Computed values

Calculations on CuNiO$_{2}$ (C2/m) (parallel spin alignment) with BEEF-vdW yield a total magnetic moment per atom of 0.25 μB per atom.
Calculations on AgGaS$_{2}$ (P3m1) (-1.5% uniaxial strain parallel to [11$\bar{2}$0]) with r2SCAN meta-GGA yield an atomic volume of 18.9 Å3/atom. When unstrained AgGaS2 (I-42d) is measured, the volume is 21.30 Å³/atom (diffraction).